DFT results

compound; space group; case; expt.; functional; remark; result
awaruite (Ni3Fe); -; ε = -3% along [110], all other strain components zero; unstrained Ni3Fe (Cu3Au type, Pm-3m): saturation moment per atom 1.2 μB (ordered, approximate); OFR2; -; magnetic moment 1.21 μ_B/atom
1T-SnSe2; P-3m1; ε_[11-20] = +3%, uniaxial; -; PET-OMat-S+D3(BJ) (machine-learned potential); "doubtful: it relaxed to a cell whose proportions differ from the given one's by over 8%; without LO-TO splitting"; maximum zone-center phonon frequency (no LO-TO splitting) 232 cm-1
HgAlSF; P3m1; -; -; PET-MAD-S 1.6+D3(BJ) (machine-learned potential); -; "elastic stiffness coefficient c44 1.39 GPa; Poisson's ratio (Voigt–Reuss–Hill average) 0.327"
Mn2GaBi3; P-4m2; -; -; GGA-PBEsol; -; "near-Fermi-level density of states (DOS, window half-width ≈ 0.2 eV) 0.659 states/eV per atom; electron spin polarization in an energy window around EF -36.23 %; G_Hill 27.09 GPa; E_VRH 70.75 GPa; elastic stiffness coefficient c11 79.10 GPa; elastic stiffness coefficient c12 46.68 GPa"
K2AuBr2Cl2; Cmmm; -1% biaxial strain parallel to (001); -; PET-OMAD-S (machine-learned potential); -; "strain energy Es 0.639 meV atom⁻¹; average in-plane stress (tensile positive) -0.346 GPa"
B1 NaBr; -; ε = +2% along [110], all other strain components zero; -; GGA-PBEsol; -; effective mass of electrons 0.31 mₑ
Cr2AlB; P63/mmc; -; -; RPA@r²SCAN; -; heat of formation -0.12 eV per atom
Mn2PdGe; P4/mmm; -; -; r²SCAN; -; "density ρ 7.961 g/cm3; ⟨dNN⟩ 2.746 angstrom; a-axis length 4.004 angstrom; cell parameter along the c axis 3.759 angstrom; average Pd-site bond length (12 nearest neighbors) 2.774 angstrom"
Na2YBiTe3Se; Pm; +2% biaxial strain parallel to (010); -; GGA-PBEsol; -; "strain energy Es 4.500 meV atom⁻¹; average in-plane stress (tensile positive) 1.160 GPa"
LaPdMgGa2; F222; -; -; HSE; without LO-TO splitting; maximum zone-center phonon frequency (no LO-TO splitting) 267 cm-1
GeTe2; P-3m1; -; -; HISS; -; lowest ω_opt(Γ) (< 0 if imaginary) 115.0 cm-1
HfSi2C3; P3m1; -; -; LAK; doubtful: it includes the strain energy of another functional's geometry; heat of formation -0.17 eV per atom
InGaS3; Cmc21; -1.5% biaxial strain parallel to (010); unstrained InGaS3 (P61): band gap 2.73 eV (imaging spectroscopic ellipsometry); r²SCAN+rVV10; -; calculated E_gap 2.48 eV
Be2F3I; Cm; -; -; DD-RSH-CAM; -; calculated E_gap 8.46 eV
NaAg2TlCl6; R3; -; -; WC; without LO-TO splitting; maximum zone-center phonon frequency (no LO-TO splitting) 228 cm-1
GaAlN2; R3m; -; -; HSE; -; calculated lowest direct bandgap 4.020 eV
CsIBr6; R-3m; -; -; r²SCAN; without LO-TO splitting; maximum zone-center phonon frequency (no LO-TO splitting) 190 cm-1
Y2NBr3; C2/m; -; -; r²SCAN; -; heat of formation -2.22 eV per atom
MgCdS2; R3m; -1.5% biaxial strain in the (0001) plane; -; GGA-PBEsol; -; "strain energy Es 3.453 meV atom⁻¹; average in-plane stress (tensile positive) -1.528 GPa"
SrIn2O4; Pnma; -; static permittivity 11.2 (polycrystal, infrared reflectivity); r²SCAN; -; static dielectric constant ε0 13.3
SiGeCl4; Pmn21; -; -; mTASK; -; calculated lowest direct bandgap 3.214 eV
Sr2Al7GaS14; P1; -; -; SevenNet-l3i5 (machine-learned potential); -; average volume per atom 24.8 Å³/atom
Sr2TiNbO6; I4/m; cell parameters taken from Sr2AlNbO6; -; GGA-PBEsol; -; near-Fermi-level density of states (DOS, window half-width ≈ 0.2 eV) 0.198 states/eV per atom
Tl2SrPbBr6; R3; -; -; BEEF-vdW; -; calculated E_gap 3.52 eV